Simulation summary

RbKIn2PbSn [Imm2, no. 44] | BLYP | atomic volume 40.1 Å³ per atom
K3ZnF6 [P-1], -3% biaxial strain in the (001) plane | HSE06 | atomic volume 16.3 Å³ per atom
Cs3H2F [Immm, no. 71], +1.5% (001) biaxial strain | PBEsol+D3(BJ) | atomic volume 27.6 Å³ per atom
cubic spinel zinc orthogermanate [Fd-3m, no. 227] | MACE-MPA-0 (machine-learned potential) | atomic volume 10.9 Å³ per atom [observed: Zn2GeO4 (R-3): volume 13.41 Å³/atom (diffraction)]
β-Y2Si2O7 [C2/m], +1% biaxial strain in the (001) plane | PBEsol | atomic volume 13.1 Å³ per atom [observed: unstrained Y2Si2O7 (C2/m): volume 12.91 Å³/atom (100 K, diffraction)]
In4AsPBi2 [I-4, no. 82], +0.75% (001) biaxial strain | PBEsol | atomic volume 32.0 Å³ per atom
NiCu2Si [I4/mmm, no. 139] | vdW-DF3-opt2 | atomic volume 11.3 Å³ per atom
La2Rh4NiPdB2 [I4/mmm, no. 139] | SevenNet-l3i5 (machine-learned potential) | atomic volume 15.6 Å³ per atom
In3Al2As3Sb2 [R3m, no. 160], +1.5% (10-10) biaxial strain | PBEsol | atomic volume 29.0 Å³ per atom
3R-indium(II) selenide | LDA | atomic volume 27.5 Å³ per atom
KTlS3 [Cmc21, no. 36] | LDA | atomic volume 24.0 Å³ per atom
Pb7S5Se2 [R-3m, no. 166] | PBEsol | atomic volume 26.4 Å³ per atom
Li4Cl3Br [Pm-3m] | PBEsol | atomic volume 17.2 Å³ per atom
Ge6SSeTe4 [P3m1, no. 156] | rVV10 | atomic volume 27.2 Å³ per atom
RhCu2Al [I4/mmm, no. 139] | MACE-MPA-0 (machine-learned potential) | atomic volume 13.1 Å³ per atom
Ta2NbAsP2 [Amm2] | LDA | atomic volume 15.7 Å³ per atom